First-principles data

Compound & Symmetry & Method & Result & experiment \\
\hline
bunsenite (NiO) & - & GGA-PBE & lattice constant a 4.193 Å & a = 4.195 Å (α, NaCl type) \\
melilite-type Sr₂MgSi₂O₇ & - & revTPSS & lattice constant a 8.048 Å; lattice constant c 5.177 Å & a = 8.01, c = 5.164 Å (powder X-ray diffraction) \\
Cs₃Nb₂AsSe₁₁ & Cc & vdW-DF2 & lattice constant a 16.008 Å; lattice parameter b 14.315 Å; lattice constant c 10.603 Å; β 98.67 deg & - \\
zabuyelite (Li2CO3) & C2/c & AM05 & lattice constant a 8.339 Å; lattice parameter b 5.000 Å; lattice constant c 6.294 Å; β 113.92 deg & a = 8.345, b = 4.975, c = 6.16 Å (4 K, neutron powder diffraction, on the paper's own axes) \\
Tl₂CeP₂S₇ & P2₁/c & HSEsol & lattice constant a 9.468 Å; lattice parameter b 6.668 Å; lattice constant c 20.380 Å; β 109.00 deg & - \\
Fe₂BP₃O₁₂ & P6₃/m & r2SCAN meta-GGA & lattice constant a 8.035 Å; lattice constant c 7.431 Å & a = 8.031, c = 7.409 Å (hexagonal) \\
CoBr2 & P-3m1 & GGA-PBE & lattice constant a 3.764 Å; lattice constant c 6.989 Å & a = 3.7, c = 6.13 Å (CdI2 type (C6)) \\
lanthanum cobalt germanide LaCoGe₃ & I4mm & rev-vdW-DF2 & lattice constant a 4.346 Å; lattice constant c 9.856 Å & a = 4.351, c = 9.872 Å (tetragonal BaNiSn3 type, 300 K, powder X-ray diffraction) \\
PbFCl-type SrClF & - & vdW-DF2 & lattice constant a 4.209 Å; lattice constant c 7.117 Å & a = 4.126, c = 6.958 Å \\
AlV4S8 & F-43m & GGA-PBE & lattice constant a 9.717 Å & a = 9.656 Å (X-ray powder diffraction) \\
L21 Fe₂VSn & - & GGA-PBEsol & lattice constant a 5.925 Å & a = 5.959 Å (diffraction) \\
beta-GaS & - & HSE06+D3 & lattice constant a 3.558 Å; lattice constant c 15.236 Å & a = 3.59 Å \\